With MACE-MPA-0 (machine-learned potential), we obtain for NiPdPt₂Co₂ in P4mm (+1.5% (001) biaxial strain) a volume of 14 Å³ per atom. Calculations on LuNbS4 in C2/c with r2SCAN yield a volume of 21 Å³ per atom. Calculations on Al₆Zn₆LuY₂ in Fmmm with PBEsol yield a volume of 18 Å³ per atom. Calculations on PdPt₂CoGe₄ in Pm with PET-OMat-S (machine-learned potential) yield a volume of 16 Å³ per atom. With PBEsol, we obtain for Bi₁₀NbTiLa₆ in P3̄1m a volume of 29 Å³ per atom. Calculations on Zn₂MgPbTe₄ in P3m1 with r2SCAN yield a volume of 34 Å³ per atom. When I (Cmce) is measured, the volume is 42.63 Å³/atom (diffraction). With HSE06+D3, we obtain for orthorhombic I in Cmce a volume of 46 Å³ per atom. With PET-OMat-S (machine-learned potential), we obtain for In₂Sn₂Ag₃Cu₃ in Pm a volume of 19 Å³ per atom. With PBEsol, we obtain for PuSe2 in P4/nmm a volume of 22 Å³ per atom. With BLYP, we obtain for Mg₅CaAs₄ in P3̄m1 a volume of 24 Å³ per atom. With PET-OMAD-S (machine-learned potential), we obtain for SnAg₂MgSe₄ in I4̄2m (-0.75% (110) biaxial strain) a volume of 27 Å³ per atom. With PBEsol+SOC, we obtain for Ta4Pt5Pd in P4/mmm a volume of 16 Å³ per atom. Calculations on GaSnPd₅ in P4/mmm with r2SCAN yield a volume of 16 Å³ per atom. Calculations on MnIrO4 in P2/m (-2% biaxial strain in the (100) plane) with rVV10 yield a volume of 11 Å³ per atom. With r2SCAN+SOC, we obtain for WTiRb₂N₄ in I4̄ a volume of 19 Å³ per atom. Calculations on HgIrSe₄ in P2/m with SevenNet-0 (machine-learned potential) yield a volume of 24 Å³ per atom.